DFT results

Calculations on IrRuSr₄ in P4/mmm, no. 123 with DFT-PBEsol yield a volume of 30.2 Å³/atom.
Calculations on CoNi₃SnY in P2/m, no. 10 with DFT-HSE06 (remark: doubtful: a missing or small moment may come from starting with too little spin, or none) yield a volume of 14.9 Å³/atom.
With DFT (LDA), we obtain for cubic MgO₂ a volume of 9.1 Å³/atom.
Calculations on AlCY₃ in Pm-3m, no. 221 with DFT-PBEsol yield a volume of 22.6 Å³/atom.
With SOGGA, we obtain for Mg3Pt6CoNi2 in C2/m a volume of 13.8 Å³/atom.
With r2SCAN+rVV10, we obtain for AgCaClS in R3m, no. 160 a volume of 23.8 Å³/atom.
With PET-OMAD-S (machine-learned potential), we obtain for BiCuOSe in P4/nmm, no. 129 ((001)-plane biaxial strain: +0.75%) a volume of 17.0 Å³/atom.
Calculations on Ag₂AuRbS₂ in C2/m, no. 12 with BLYP yield a volume of 31.1 Å³/atom.
Calculations on Ru₃Si₂Zr in P6/mmm, no. 191 with PET-OMat-S (machine-learned potential) yield a volume of 15.5 Å³/atom.
Calculations on W7Cu in C2/m with SevenNet-0 (machine-learned potential) yield a volume of 15.7 Å³/atom.
Calculations on C15 ZrCo2 in Fd-3m with DFT (LDA) yield a volume of 12.8 Å³/atom. When it is measured, the volume is 13.89 Å³/atom (diffraction).
With DFT-r2SCAN, we obtain for Cu₃S₂Te₂Ti in Cmm2, no. 35 a volume of 22.7 Å³/atom.